{"formula": "HfS", "sg": "P-6m2", "case": "on the lattice of TiS", "xc": "DFT (LDA)", "density of electronic states g(E) within roughly 0.2 eV on either side of the Fermi level [states/eV per atom]": 0.096}
{"formula": "Ru2CuAl", "sg": "I-4m2, no. 119", "case": "at the lattice parameters of Ag2CuAl", "xc": "DFT-r2SCAN", "density of electronic states g(E) within roughly 0.2 eV on either side of the Fermi level [states/eV per atom]": 0.958, "mean carrier speed at the Fermi energy [10⁵ m/s]": 2.365, "direction-averaged Drude plasma frequency [eV]": 3.390, "Drude plasma frequency for light polarized in the basal plane [eV]": 3.567, "ω_p ∥ c [eV]": 3.006, "bulk resistivity × MFP, directional mean [10⁻¹⁶ Ω m²]": 11.99}
{"formula": "B1 ZrN", "case": "(001) plane strained biaxially by -1%", "xc": "DFT-PBEsol", "density of electronic states g(E) within roughly 0.2 eV on either side of the Fermi level [states/eV per atom]": 0.321, "mean carrier speed at the Fermi energy [10⁵ m/s]": 10.43, "direction-averaged Drude plasma frequency [eV]": 9.013, "Drude plasma frequency for light polarized in the basal plane [eV]": 9.058, "ω_p ∥ c [eV]": 8.922, "bulk resistivity × MFP, directional mean [10⁻¹⁶ Ω m²]": 6.539, "experiment": "ZrN (Fm-3m): plasma energy = 8.07 eV (at room temperature, by spectroscopic ellipsometry, on an epitaxial film), plasma energy = 7.35 eV (film, 295 K, Drude-Lorentz fit to published optical spectra)"}
{"formula": "Hf2TaNbC4", "sg": "P4/mmm", "xc": "optB88-vdW", "density of electronic states g(E) within roughly 0.2 eV on either side of the Fermi level [states/eV per atom]": 0.276}
{"formula": "Pd2ZrSi2", "sg": "I4/mmm, no. 139", "case": "at the lattice parameters of Fe2ZrSi2", "xc": "DFT (LDA)", "density of electronic states g(E) within roughly 0.2 eV on either side of the Fermi level [states/eV per atom]": 0.426}
{"formula": "Mo3Ni", "sg": "Pm-3m", "xc": "DFT-r2SCAN", "density of electronic states g(E) within roughly 0.2 eV on either side of the Fermi level [states/eV per atom]": 0.777, "mean carrier speed at the Fermi energy [10⁵ m/s]": 5.478}
{"formula": "B32 LiAl", "xc": "optB86b-vdW", "density of electronic states g(E) within roughly 0.2 eV on either side of the Fermi level [states/eV per atom]": 0.170, "mean carrier speed at the Fermi energy [10⁵ m/s]": 5.320, "polycrystalline shear modulus in the Voigt-Reuss-Hill approximation [GPa]": 34.23, "VRH-averaged elastic modulus E [GPa]": 83.05, "elastic tensor component C11 [GPa]": 70.50, "elastic tensor component C12 [GPa]": 37.09}
{"formula": "W4Al2CN", "sg": "P-3m1, no. 164", "xc": "DFT-PBEsol", "density of electronic states g(E) within roughly 0.2 eV on either side of the Fermi level [states/eV per atom]": 0.752}
{"formula": "W", "xc": "DFT-PBE", "density of electronic states g(E) within roughly 0.2 eV on either side of the Fermi level [states/eV per atom]": 0.446, "mean carrier speed at the Fermi energy [10⁵ m/s]": 8.004, "polycrystalline shear modulus in the Voigt-Reuss-Hill approximation [GPa]": 149.1, "VRH-averaged elastic modulus E [GPa]": 384.8, "elastic tensor component C11 [GPa]": 515.1, "elastic tensor component C12 [GPa]": 201.7, "experiment": "shear modulus = 160 GPa (bcc, polycrystal), Young's modulus = 400 GPa (bulk), C11 = 502 GPa (single crystal, 298 K), C12 = 204 GPa (bcc, 298 K)"}
{"formula": "TiMoN2", "sg": "P-6m2, no. 187", "xc": "DFT-PBE", "density of electronic states g(E) within roughly 0.2 eV on either side of the Fermi level [states/eV per atom]": 0.340, "mean carrier speed at the Fermi energy [10⁵ m/s]": 2.030}
{"formula": "AlB2-type TaB2", "case": "under an applied pressure of 8 GPa", "xc": "DFT-PBE", "density of electronic states g(E) within roughly 0.2 eV on either side of the Fermi level [states/eV per atom]": 0.324, "mean carrier speed at the Fermi energy [10⁵ m/s]": 8.884, "direction-averaged Drude plasma frequency [eV]": 9.229, "Drude plasma frequency for light polarized in the basal plane [eV]": 9.120, "ω_p ∥ c [eV]": 9.444, "bulk resistivity × MFP, directional mean [10⁻¹⁶ Ω m²]": 5.706}
{"formula": "body-centered cubic Na", "case": "under +4.5% shear between [110] and [001]", "xc": "DFT-PBE", "density of electronic states g(E) within roughly 0.2 eV on either side of the Fermi level [states/eV per atom]": 0.458, "mean carrier speed at the Fermi energy [10⁵ m/s]": 10.72, "direction-averaged Drude plasma frequency [eV]": 6.052, "bulk resistivity × MFP, directional mean [10⁻¹⁶ Ω m²]": 13.92, "energy relative to the unstrained structure [meV/atom]": 0.942, "tangential stress [GPa]": 0.237, "experiment": "unstrained Na (Im-3m): plasma energy = 5.7 eV (Drude fit to optical data)"}